Computed values

TiZnSn in P6₃/mmc, treated as non-magnetic | r2SCAN | V/N: 18 A^3/atom
NpB2 in P6/mmm | r2SCAN | V/N: 12 A^3/atom [measured: volume 11.49 Å³/atom (diffraction)]
K₂TaO₃(OH) in Cm | r2SCAN | V/N: 13 A^3/atom
CoNiAs₂ in P3̄m1 | r2SCAN | V/N: 14 A^3/atom
LaRh₂Si in Cmcm | r2SCAN | V/N: 19 A^3/atom
Sr₂Mn₂SbAs₃ in Imm2 | r2SCAN | V/N: 25 A^3/atom
Cs₂PuF₆ in Fm3̄m | r2SCAN+rVV10 | V/N: 22 A^3/atom
Cs₃HgCl₅ in I4/mcm | r2SCAN+rVV10 | V/N: 34 A^3/atom
Li₂CuO₂ in P1̄ | r2SCAN | V/N: 9 A^3/atom [measured: Li2CuO2 (Immm): volume 9.62 Å³/atom (diffraction)]
Sr₂HfReO₆ in P2₁/c | r2SCAN | V/N: 13 A^3/atom
Zr₆Ru₂Cu in I4/mcm, treated as non-magnetic | r2SCAN | V/N: 20 A^3/atom
LaPt₂Al in P6₃/mmc | r2SCAN | V/N: 21 A^3/atom
Sm₇Rh₃ in P6₃mc | PBE | V/N: 27 A^3/atom
MnGaF5 in C2/c | r2SCAN+U+rVV10 | V/N: 13 A^3/atom
Ba₂Pd₄GaSn in Pmm2 | r2SCAN | V/N: 25 A^3/atom
Ba₃SrNd₂Zn₁₂ in Imm2 | r2SCAN | V/N: 25 A^3/atom
PbV₂O₆ in Cc, treated as non-magnetic | r2SCAN | V/N: 14 A^3/atom
BaMnFe₃O₇ in Cc | r2SCAN+U | V/N: 13 A^3/atom
Tl2HgSnTe4 in I-42m | r2SCAN | V/N: 34 A^3/atom [measured: volume 31.54 Å³/atom (175 K, diffraction)]
SrCu₂GeS₄ in I4̄2m | r2SCAN | V/N: 20 A^3/atom [measured: SrCu2GeS4 (P32): volume 20.81 Å³/atom (diffraction)]
K₃AuSe₂ in R3̄c | HSE06 | V/N: 36 A^3/atom [measured: volume 34.49 Å³/atom (diffraction)]
MnCoAs in Pnma | r2SCAN | V/N: 13 A^3/atom
La₂Pt₂Pb in P4/mbm | r2SCAN | V/N: 25 A^3/atom
PbHgTe₂ in Pnma | r2SCAN+rVV10 | V/N: 34 A^3/atom
LiBeP in F4̄3m | r2SCAN | V/N: 13 A^3/atom [measured: LiBeP (P4/nmm): volume 13.15 Å³/atom (diffraction)]
BaCa₂Cd₄Zn₂ in Imma | r2SCAN | V/N: 26 A^3/atom
Ba₂TiMoO₆ in Fm3̄m | r2SCAN | V/N: 13 A^3/atom
LaSnSbP in P4/nmm | r2SCAN | V/N: 30 A^3/atom
KCu3S2 in P63/mmc | HSE06 | V/N: 27 A^3/atom [measured: KCu3S2 (C2/m): volume 18.23 Å³/atom (diffraction)]
BeP₂O₆ in P4₃2₁2 | r2SCAN | V/N: 12 A^3/atom [measured: BeP2O6 (P21/c): volume 11.51 Å³/atom (diffraction)]
LiInF4 in P312 | r2SCAN | V/N: 13 A^3/atom [measured: LiInF4 (Pbcn): volume 11.54 Å³/atom (diffraction)]
9R-BaSiO₃ | r2SCAN | V/N: 12 A^3/atom